r²SCAN+rVV10 run on CaGeP2 (space group Pna2_1) finished: average volume per atom = 23 Å³/atom
r²SCAN+rVV10 run on PdTeI (space group P4_2/mmc) finished: average volume per atom = 29 Å³/atom
DFT-r2SCAN run on Li2VBr2Cl2 (space group Cmmm) finished: average volume per atom = 21 Å³/atom
DFT-PBE run on C16 Zr2Rh finished: average volume per atom = 20 Å³/atom
r²SCAN+U run on iron chromium fluoride FeCrF6 (space group Fm-3m) finished: average volume per atom = 14 Å³/atom
r²SCAN+rVV10 run on La4BiO4Br (space group C2/m) finished: average volume per atom = 22 Å³/atom
DFT-PBE run on Rb2KBiF6 (space group Fm-3m) finished: average volume per atom = 23 Å³/atom; vs experiment: volume = 20.56 Å³/atom (diffraction)
r²SCAN+rVV10 run on ThGeF8 (space group P2_1/m) finished: average volume per atom = 13 Å³/atom
DFT-PBE run on ordered Ba0.5Sr0.5Te (space group R-3m) finished: average volume per atom = 41 Å³/atom
r²SCAN+D4 run on copper gold bromide CuAuBr4 (space group P31m) finished: average volume per atom = 31 Å³/atom
DFT-r2SCAN run on Gd-Hf-Os compound GdHfOs4 (space group F-43m) finished: average volume per atom = 17 Å³/atom
DFT-r2SCAN run on Li2P2S6 (space group C2/m) finished: average volume per atom = 21 Å³/atom; vs experiment: volume = 20.67 Å³/atom (diffraction)
DFT-r2SCAN run on ordered K0.5Li1.5Te (space group P4/nmm) finished: average volume per atom = 26 Å³/atom
DFT-r2SCAN run on EuScReH6 (space group F-43m) finished: average volume per atom = 10 Å³/atom
DFT-r2SCAN run on Cu2MgTiO4 (space group P2/m), no spin finished: average volume per atom = 11 Å³/atom
r²SCAN+rVV10 run on Ti2NCl2 MXene finished: average volume per atom = 15 Å³/atom
DFT-PBE run on CaSc4Si3 (space group Cmcm) finished: average volume per atom = 21 Å³/atom
DFT-r2SCAN run on Hf2Ti2Cu3 (space group P6/mmm) finished: average volume per atom = 16 Å³/atom
DFT-r2SCAN run on dysprosium oxide Dy2O3 (space group R-3c) finished: average volume per atom = 15 Å³/atom; vs experiment: Dy2O3 (Ia-3): volume = 15.01 Å³/atom (diffraction)
r²SCAN+U run on LiCoPO4 (space group Imma) finished: average volume per atom = 9 Å³/atom; vs experiment: LiCoPO4 (Pnma): volume = 10.16 Å³/atom (298 K, diffraction)
DFT-r2SCAN run on BaBe2Si2O7 (space group C2) finished: average volume per atom = 11 Å³/atom; vs experiment: BaBe2Si2O7 (Pmn21): volume = 11.17 Å³/atom (diffraction)
DFT-HSE06 run on CsMnHfAsS2 (space group Cmcm) finished: average volume per atom = 27 Å³/atom
r²SCAN+rVV10 run on Li5AsTe (space group R-3m) finished: average volume per atom = 19 Å³/atom
DFT-r2SCAN run on sodium lanthanum cobalt oxide NaLaCo2O6 (space group P2_1) finished: average volume per atom = 11 Å³/atom